According to DFT (PBE), a (0 1 0)-oriented surface of Ir-Pt compound Ir3Pt (space group Pmmn) (t_film = 3.8 Å) (remark: doubtful: it includes the strain energy of another functional's geometry) has a surface energy of 2.62 J/m².
At the revPBE+D3(BJ) level, a 2D slab of hexagonal gallium(II) sulfide (1-layer-thick film) (remark: doubtful) shows a mean electron effective mass of 0.56 electron masses.
At the DFT (r2SCAN) level, a neutral carbon interstitial defect (C_i) in β-tin silicon (pure-element reservoirs, 32-atom supercell) (remark: doubtful: it includes the strain energy of another functional's geometry) shows a formation energy of 1.93 eV.
At the PET-OMAD-S+D3(BJ) (machine-learned potential) level, a 2D slab of P-gold(I) bromide (N = 4 layers) shows a cleavage energy of 0.50 J/m².
According to rev-vdW-DF2, a 2D slab of ordered W0.5Mo0.5SeTe (space group Cm) (1-layer-thick film) has an ionization potential of 5.12 eV.
At the WC level, a (10-10)-oriented surface of MnNiTe2 (manganese nickel telluride) (space group P-3m1) (t_film = 7.0 Å) shows a work function of 4.61 eV.
At the optB88-vdW level, Heusler NbRu2Al (1 1 0) (t_film = 4.3 Å) (remark: doubtful: it includes the strain energy of another functional's geometry) shows a surface energy of 2.52 J/m².
At the DFT (PBE) level, a (11-20)-oriented surface of Pt-Au-Sn compound PtAuSn2 (space group P-3m1) (t_film = 8.6 Å) shows a surface energy of 0.76 J/m².
According to GFN1-xTB (tight binding), W2MoReS8 (space group Pmm2) (remark: doubtful: it relaxed to a cell whose proportions differ from the given one's by over 8%) has a density of states within about 0.4 eV of the Fermi level of 0.216 states/eV per atom.
At the DFT (PBEsol) level, a gallium-for-cadmium substitution (Ga_Cd) (next to 1 S and 3 Se) in ordered CdS0.5Se0.5 (space group P3m1) (sublattice concentration 1/16) shows a substitution energy of 0.64 eV.
At the optB88-vdW level, a neutral titanium vacancy defect (Vac_Ti) (site 1 of 2) in ordered Zr0.25Ti0.75O2 (space group C222) (36-site supercell) shows a net spin moment of the cell of 0.000 μB and a largest spin moment on one atom of 0.627 μB.
At the PET-MAD-S 1.6 (machine-learned potential) level, the (100) surface of AlBP2 (space group C2/m) (17.6 Å film) shows a surface energy of 0.70 J/m².
At the DFT (PBE) level, wurtzite gallium phosphide (space group P63mc) shows a volume of 21.3 Å³ per atom. In experiments on GaP (F-43m), the volume is 20.24 Å³/atom (diffraction).
According to DFT (PBEsol), Ga6P5N (space group Cm) has a volume of 18.5 Å³ per atom.
According to HSE06+D3(BJ), a neutral In vacancy in a sheet of InTe (36-atom cell) has an ionization potential of 5.73 eV.
According to DFT (PBEsol), a neutral gallium vacancy defect (Vac_Ga) in ordered In0.5Ga0.5AlO3 (space group R3) (pure-element reservoirs, 40-atom supercell) has a formation energy of 8.66 eV.
According to DFT (PBEsol), the (110) surface of NbFeCoSi (space group F-43m) (6.2 Å film) has a density of states within about 0.2 eV of the Fermi level of 0.823 states/eV per atom and a spin polarisation near the Fermi level of -7.90 %.
At the revPBE level, cubic tin telluride (0 0 1) (t_film = 15.7 Å) shows an electron affinity of 3.64 eV. Measurements on SnTe (cubic, Fm-3m) find an electron affinity of 4.5 eV (298 K).
At the DFT (PBE) level, a (1 0 0)-oriented surface of PbCd2S3 (lead cadmium sulfide) (space group Imm2) (t_film = 6.3 Å) shows an electron affinity of 3.48 eV.
At the DFT (PBE) level, neutral antisite niobium on the titanium sublattice (Nb_Ti) (site 4 of 4) in Ti2NbAlC2 (titanium niobium aluminum carbide) (space group P3m1) (48-site supercell) shows a mean outward shift of the defect site's first shell of neighbours of 0.025 Å and a largest shift of a host atom of 0.034 Å.
According to PBE+D3(BJ), a sheet of WSeTe (space group P-3m1) (2 layers) has a cleavage energy of 0.63 J/m².
At the r2SCAN+rVV10 level, O3-type sodium chromium disulfide (11-20) (space group R-3m) (t_film = 5.3 Å) shows a net magnetic moment of 0.58 μB per atom.
At the DFT (PBEsol) level, a potassium-for-strontium substitution (K_Sr) in orthorhombic SrCuO2 (sublattice concentration 1/8) shows a lattice constant a of 3.609 Å, a lattice constant b of 16.11 Å, a lattice constant c of 3.878 Å, a mean distance from the doped site to its 7 nearest neighbours of 2.712 Å and a change in volume per atom of 0.522 %.
According to EAM (force field), FePtNi (space group P3m1) has a bulk modulus of 170 GPa.